Computed values

We ran r2SCAN meta-GGA on Ba3C (No. 67) and found that its unit-cell edge length a is 7.139 Å, its lattice constant b is 22.90 Å, its unit cell dimension c is 4.092 Å, its crystallographic density Dx is 4.209 g/cm3 and its mean nearest-neighbour (NN) spacing is 3.023 Å.
When Ga3In5P4As4 (No. 8) (biaxially strained by +1% in the (010) plane) is calculated with HSE06 hybrid DFT, the unit-cell edge length a is 13.73 Å, the lattice constant b is 8.143 Å, the unit cell dimension c is 9.968 Å, the crystallographic density Dx is 4.959 g/cm3, the mean nearest-neighbour (NN) spacing is 2.482 Å and the shortest bond length from Ga to its first coordination sphere is 2.397 Å.
We ran r2SCAN meta-GGA on Pb4SSe2Te (I-4m2) and found that its unit-cell edge length a is 6.239 Å, its unit cell dimension c is 12.44 Å, its crystallographic density Dx is 7.863 g/cm3 and its mean nearest-neighbour (NN) spacing is 3.038 Å.
When β-As2Te3 (R-3m) is calculated with HSE06+D3, the unit-cell edge length a is 4.023 Å, the unit cell dimension c is 29.33 Å, the crystallographic density Dx is 6.453 g/cm3, the mean nearest-neighbour (NN) spacing is 2.834 Å, the shortest bond length from Te to its first coordination sphere is 2.804 Å and the longest Te bond length in the first coordination shell is 2.956 Å. In the lab, As2Te3 (R-3m) shows a = 4.047, c = 29.492 Å (300 K, powder diffraction). In the lab, As2Te3 (monoclinic, C2/m) shows a density of 6.25 g/cm³.
We ran DFT (PBEsol) on IrNdSb (No. 109) (under 3 GPa) (remark: doubtful: the cell may not be fully relaxed) and found that its unit-cell edge length a is 4.066 Å and its unit cell dimension c is 16.55 Å.
We ran r2SCAN meta-GGA on Ta2TiMoSi4 (Pmm2) (-1% uniaxial strain along [010]) and found that its unit-cell edge length a is 3.003 Å, its lattice constant b is 7.833 Å, its unit cell dimension c is 5.200 Å, its crystallographic density Dx is 8.389 g/cm3, its mean nearest-neighbour (NN) spacing is 2.579 Å and its shortest bond length from Mo to its first coordination sphere is 2.546 Å.
We ran r2SCAN meta-GGA on NiGe (P213) and found that its unit-cell edge length a is 4.671 Å, its crystallographic density Dx is 8.561 g/cm3, its mean nearest-neighbour (NN) spacing is 2.426 Å and its shortest Ni nearest-neighbor distance is 2.426 Å.
We ran HSE06 hybrid DFT on TlYSeTe (No. 187) and found that its unit-cell edge length a is 4.284 Å, its unit cell dimension c is 16.04 Å, its crystallographic density Dx is 6.511 g/cm3 and its mean nearest-neighbour (NN) spacing is 3.068 Å.